Cd₂MgO₃ in #164, (101̄0) surface plane, 5.6 Å thin film
functional: DFT-PBE
ionisation energy: 5.6 eV

Sn₂Si₄C₅Ge in #8, B incorporated on the Si sublattice (B_{Si}) (site 3 of 4), x_B = 25%
functional: DFT-PBEsol
remark: doubtful
density of states N(E) averaged over approximately E_F ± 0.4 eV: 0.070 states/eV per atom

bcc Fe, substitutional Mo (Mo_{Fe}), 1/32 substitution
functional: DFT-PBE
remark: doubtful
lattice parameter along the a axis: 2.849 Å
average of the 8 shortest interatomic distances from the doping site: 2.495 Å
per-atom volume change ΔV/V_0: 1.612 %

hexagonal close-packed Ir, substitutional Pt (Pt_{Ir}), 1/36 substitution
functional: PET-OMat-S (machine-learned potential)
ΔE_sub: 0.3 eV

ordered Sn₀.₅Si₀.₅C in #156, (112̄0) surface plane, 5.0 Å thin film
functional: PET-OMAD-S (machine-learned potential)
γ_surf: 1.9 J/m²

M-TaYO₄ in #15
functional: DFT-PBEsol
formation energy per atom: -3.3 eV atom⁻¹
expt.: formation enthalpy = -2067 kJ/mol, or -3.571 eV/atom (powder, 298 K, oxide melt solution calorimetry)

rock-salt CaTe, (001) surface plane, 9.4 Å thin film
functional: DFT-r2SCAN
E_vac − E_CBM: 2.7 eV
expt.: CaTe (Fm-3m): electron affinity = 3.53 eV (temperature dependence of conductivity and thermionic emission)

CdCoIrSi in #99, (110) surface plane, 4.0 Å thin film
functional: optB88-vdW
remark: doubtful: it includes the strain energy of another functional's geometry
γ_surf: 1.8 J/m²